{"compound": "orthorhombic MgHg3S2Se2", "space_group": "Amm2, no. 38", "method": "PBEsol", "V/N [Å³/atom]": 26.5}
{"compound": "monoclinic MnFe3", "space_group": "C2/m, no. 12", "method": "TPSS", "DOS within ~0.2 eV of EF [states/eV per atom]": 1.625, "average Fermi velocity [10⁵ m/s]": 2.921}
{"compound": "GeSi4C5", "space_group": "R3m", "method": "PBEsol", "unit cell dimension a [angstrom]": 2.957, "c lattice constant [angstrom]": 43.55, "mass per unit volume [g/cm³]": 3.701, "mean nearest-neighbour (NN) spacing [angstrom]": 1.837}
{"compound": "monoclinic Ta3W4Ag", "space_group": "Pm, no. 6", "system": "pressurized to 10 GPa", "method": "PBE", "maximum distance from Ta to its first-shell neighbors [angstrom]": 3.223, "relative change in volume ΔV/V0 [%]": -3.914}
{"compound": "rhombohedral Fe2Co4InAl", "space_group": "R-3m, no. 166", "system": "under biaxial strain of +1.2% in the (0001) plane", "method": "r²SCAN+rVV10", "magnetic moment [μ_B/atom]": 1.31}
{"compound": "GeSb2Se2Te2", "system": "sheet", "method": "HSEsol", "remark": "doubtful", "E_vac − E_CBM [eV]": 5.57}
{"compound": "hexagonal barium disilicide", "space_group": "P6/mmm, no. 191", "system": "pressurized to 1 GPa", "method": "RPBE", "V/N [Å³/atom]": 25.8, "measured": "BaSi2 (P6/mmm) at ambient pressure: volume = 26.87 Å³/atom (diffraction)"}
{"compound": "monoclinic PdCrO2", "space_group": "C2/m, no. 12", "system": "under biaxial strain of -0.75% in the (010) plane", "method": "PBE", "DOS within ~0.4 eV of EF [states/eV per atom]": 0.301, "largest local magnetic moment (spin contribution) [μ_B]": 2.625, "E_strained − E_unstrained [meV atom⁻¹]": 1.681, "mean in-plane stress (negative in compression) [GPa]": -2.957, "measured": "unstrained PdCrO2 (delafossite, R-3m): ordered moment = 2.2 μB (single crystal, for Cr, 2 K, single-crystal neutron diffraction)"}
{"compound": "trigonal ordered AlP0.5As0.5", "space_group": "P3m1, no. 156", "method": "HSE06@PBE", "theoretical direct gap Eg,dir [eV]": 2.632}
{"compound": "orthorhombic Ag2InSn", "space_group": "Cmmm, no. 65", "system": "under biaxial strain of +2% in the (010) plane", "method": "r²SCAN+rVV10", "average Fermi velocity [10⁵ m/s]": 11.43}
{"compound": "tetragonal KScO2", "space_group": "I4_1/amd, no. 141", "method": "r2SCAN", "remark": "doubtful: it includes the strain energy of another functional's geometry", "formation energy [eV atom⁻¹]": -2.67}
{"compound": "trigonal NbWS2Se2", "space_group": "P3m1, no. 156", "method": "rev-vdW-DF2", "V/N [Å³/atom]": 20.0}
{"compound": "hexagonal ordered Hg0.5Zn0.5S", "space_group": "P6_3mc, no. 186", "system": "+2.4% axial strain in the [11-20] direction", "method": "Stillinger-Weber (force field)", "minimum optical phonon frequency ω_min at the Γ point (imaginary modes negative) [cm-1]": 39.26}
{"compound": "trigonal ordered WS0.75Se1.25", "space_group": "P3m1, no. 156", "system": "under biaxial strain of -2% in the (0001) plane", "method": "PET-MAD-S 1.6+D3(BJ) (machine-learned potential)", "V/N [Å³/atom]": 19.0}
{"compound": "monoclinic W2Mo2S5Te3", "space_group": "Cm, no. 8", "system": "under biaxial strain of +0.75% in the (010) plane", "method": "PBE+D3(BJ)", "unit cell dimension a [angstrom]": 15.98, "b-axis lattice constant [angstrom]": 3.278, "c lattice constant [angstrom]": 11.32, "mass per unit volume [g/cm³]": 7.239, "mean nearest-neighbour (NN) spacing [angstrom]": 2.483, "shortest Mo–neighbor distance in the first coordination shell [angstrom]": 2.404}
{"compound": "hexagonal ordered In0.5Ga0.5S", "space_group": "P-6m2, no. 187", "system": "-1.5% axial strain in the [0001] direction", "method": "PBE+D3(BJ)", "unit cell dimension a [angstrom]": 3.734, "c lattice constant [angstrom]": 15.60, "mass per unit volume [g/cm³]": 4.383, "mean nearest-neighbour (NN) spacing [angstrom]": 2.440, "shortest S–neighbor distance in the first coordination shell [angstrom]": 2.382, "maximum distance from S to its first-shell neighbors [angstrom]": 2.499}